{"compound": "SnSiGe2", "space_group": "P3m1", "system": "biaxially strained by -1.6% in the (0001) plane", "method": "DFT (PBE)", "a-axis length [Å]": 4.114, "length of lattice vector c [Å]": 20.63, "density [g cm⁻³]": 4.812, "avg. NN distance rNN [Å]": 2.490, "smallest first-neighbour distance of tin [Å]": 2.589, "maximum first-shell bond length around tin [Å]": 2.680}
{"compound": "ScIn2AlO6", "space_group": "Cm", "system": "biaxially strained by -2% in the (010) plane", "method": "DFT-LDA", "a-axis length [Å]": 11.24, "lattice parameter b [Å]": 3.155, "length of lattice vector c [Å]": 6.480, "density [g cm⁻³]": 5.937, "avg. NN distance rNN [Å]": 1.942, "smallest first-neighbour distance of scandium [Å]": 1.900}
{"compound": "Zr6AlSb", "space_group": "C2/m", "method": "DFT (PBEsol)", "a-axis length [Å]": 10.21, "lattice parameter b [Å]": 4.230, "length of lattice vector c [Å]": 8.619, "density [g cm⁻³]": 6.849, "avg. NN distance rNN [Å]": 2.999, "angle β between the conventional lattice vectors a and c [degrees]": 114.9}
{"compound": "InTe", "space_group": "Fm-3m", "system": "at 4 GPa", "method": "DFT (PBEsol)", "a-axis length [Å]": 6.019, "density [g cm⁻³]": 7.385, "avg. NN distance rNN [Å]": 3.009, "smallest first-neighbour distance of indium [Å]": 3.009, "maximum first-shell bond length around indium [Å]": 3.009, "dilatation ΔV/V [%]": -6.767, "measured": "InTe (I4/mcm) at ambient pressure: density = 6.29 g/cm³ (298 K); InTe (cubic rocksalt, Fm-3m) at ambient pressure: a = 6.18 Å (300 K, powder X-ray diffraction)"}
{"compound": "Co2VO3F3", "space_group": "Pmn21", "method": "PBE+U", "a-axis length [Å]": 9.135, "lattice parameter b [Å]": 4.711, "length of lattice vector c [Å]": 4.736}
{"compound": "Pb2SSe", "system": "2D sheet", "method": "DFT (PBE)", "a-axis length [Å]": 4.329, "lattice parameter b [Å]": 4.374, "avg. NN distance rNN [Å]": 2.761, "thickness excluding van der Waals radii [Å]": 2.812, "smallest first-neighbour distance of sulfur [Å]": 2.703, "maximum first-shell bond length around sulfur [Å]": 3.251}
{"compound": "Al3B2P3Sb2", "space_group": "R3m", "system": "at p = 4 GPa", "method": "DFT (PBE)", "a-axis length [Å]": 3.730, "length of lattice vector c [Å]": 47.60, "density [g cm⁻³]": 3.813, "avg. NN distance rNN [Å]": 2.244}
{"compound": "Mo3ReS8", "space_group": "Pmm2", "system": "+0.5% [001] uniaxial strain", "method": "PBE+D3(BJ)", "a-axis length [Å]": 3.131, "lattice parameter b [Å]": 12.04, "length of lattice vector c [Å]": 5.480, "density [g cm⁻³]": 5.873, "avg. NN distance rNN [Å]": 2.392, "smallest first-neighbour distance of molybdenum [Å]": 2.397}